First-principles data

rock-salt ZnO in Fm-3m, -1.5% uniaxial strain along [111], other dimensions held
functional: DFT-PBEsol
electron effective mass m*: 0.19 m_0
observed: unstrained ZnO (hexagonal, P63mc): electron mass = 0.27 m_e (300 K)

V2Fe3Ni3 in Pmmm
functional: PBEsol+DMFT
largest screened d-shell local moment in the paramagnetic phase: 1.088 μB
maximum short-time (τ = 0) d-shell moment: 2.041 μB
effective mass enhancement: 2.042

C10H2Cl2O2S2 in C2/c
functional: DD-r²SCANH
calculated minimum direct band gap: 2.460 eV

Mg4Pt2PdAg in R-3m
functional: DFT (r2SCAN)
elastic modulus C33: 197.3 GPa
elastic modulus C44: 27.76 GPa
ν_H: 0.367
longitudinal wave velocity of the polycrystalline aggregate: 4.070 km/s
polycrystalline shear wave velocity: 1.864 km/s
elastic Debye temperature θ_D: 247.8 K

Mg3Pb4S7 in R-3m
functional: DFT-PBEsol
cell volume per atom: 22.0 A^3/atom

Sc8HfP6 in R-3, at 1.5 GPa
functional: PET-OMAD-S (machine-learned potential)
cell volume per atom: 19.5 A^3/atom

Nb2MoAl12 in Cm, +1% uniaxial strain along [010]
functional: DFT (r2SCAN)
average DOS within approximately ±0.4 eV of the Fermi level: 0.418 states/eV per atom
energy difference ΔE with respect to the unstrained lattice: 0.918 meV atom⁻¹
applied uniaxial stress (σ > 0 for tension): 1.928 GPa

Rh3Ni3Ru2Al8 in P4/mmm, P4/mmm order with 67% unlike pairs
functional: DFT-PBEsol
average DOS within approximately ±0.4 eV of the Fermi level: 0.379 states/eV per atom
total energy with respect to the P4/mmm configuration with 50% unlike-atom pairs: 12.16 meV atom⁻¹

HfV2C2 in R-3m
functional: BEEF-vdW
calculated bandgap energy: 0.00 eV

Fe2Pt3Pd7 in C2/m
functional: SevenNet-l3i5 (machine-learned potential)
polycrystalline shear modulus in the Voigt-Reuss-Hill approximation: 68.83 GPa
E_VRH: 183.4 GPa
ν_H: 0.332
longitudinal wave velocity of the polycrystalline aggregate: 4.525 km/s
polycrystalline shear wave velocity: 2.268 km/s
elastic Debye temperature θ_D: 307.7 K

InGa2B2Bi5 in R3m, +3.6% biaxial strain in the (0001) plane
functional: DFT-PBEsol
cell volume per atom: 29.6 A^3/atom

Rb2CaSnTe4 in I-42m
functional: DFT-PBEsol
remark: doubtful
total (electronic + ionic) dielectric constant: 10.1

rock salt GaN in Fm-3m
functional: hybrid DFT (HSE06)
calculated bandgap energy: 1.94 eV
observed: GaN (2H, P63mc): band gap = 3.44 eV (direct)

Y2RePt3Si4 in P-4m2, +3% biaxial strain in the (001) plane
functional: HISS
cell volume per atom: 17.4 A^3/atom

FeCo9Pd2 in P3m1
functional: hybrid DFT (HSE06)
average DOS within approximately ±0.4 eV of the Fermi level: 0.325 states/eV per atom
spin polarisation in the vicinity of the Fermi level: -31.65 %
highest spin moment of any atom: 3.242 μB

Ta7Ge in Pm-3
functional: hybrid DFT (HSE06)
average DOS within approximately ±0.2 eV of the Fermi level: 0.574 states/eV per atom
polycrystalline shear modulus in the Voigt-Reuss-Hill approximation: 103.8 GPa
E_VRH: 265.6 GPa
elastic modulus C11: 356.9 GPa
elastic modulus C12: 122.7 GPa
elastic modulus C44: 95.75 GPa

Al6PAs2Sb3 in P1, on the lattice of Ga6PAs2Sb3
functional: B3LYP
calculated bandgap energy: 1.87 eV

Mg6Pd8BiAs in P2/m
functional: DFT-PBEsol
formation energy: -0.60 eV/atom

VB4 in Immm
functional: hybrid DFT (HSE06)
formation energy: -0.33 eV/atom

Pb4SnSe2Te3 in Imm2, +3% biaxial strain in the (010) plane
functional: WC
m_h* (harmonic average over directions): 0.159 m_0

Mn2AlB2 MAB phase in Cmmm, +2% uniaxial strain along [001], other dimensions held
functional: DFT (r2SCAN)
average DOS within approximately ±0.2 eV of the Fermi level: 0.362 states/eV per atom
spin polarisation in the vicinity of the Fermi level: 78.31 %
highest spin moment of any atom: 0.554 μB
energy difference ΔE with respect to the unstrained lattice: 5.525 meV atom⁻¹
applied uniaxial stress (σ > 0 for tension): 9.247 GPa
observed: unstrained Mn2AlB2 (Cmmm): ordered moment = 0.71 μB (for Mn, 1.6 K, neutron powder diffraction)

Mo2Al3 in I4/mmm, +1.2% biaxial strain in the (001) plane
functional: DFT (r2SCAN)
average DOS within approximately ±0.2 eV of the Fermi level: 0.452 states/eV per atom
energy difference ΔE with respect to the unstrained lattice: 2.950 meV atom⁻¹
half-trace of the in-plane stress tensor (compression negative): 2.722 GPa

K5H4F in R-3m
functional: DD-r²SCANH
calculated minimum direct band gap: 6.577 eV
median energy of optical transitions: 10.98 eV

Ca3PClBr2 in P4/mmm
functional: hybrid DFT (HSE06)
calculated bandgap energy: 2.61 eV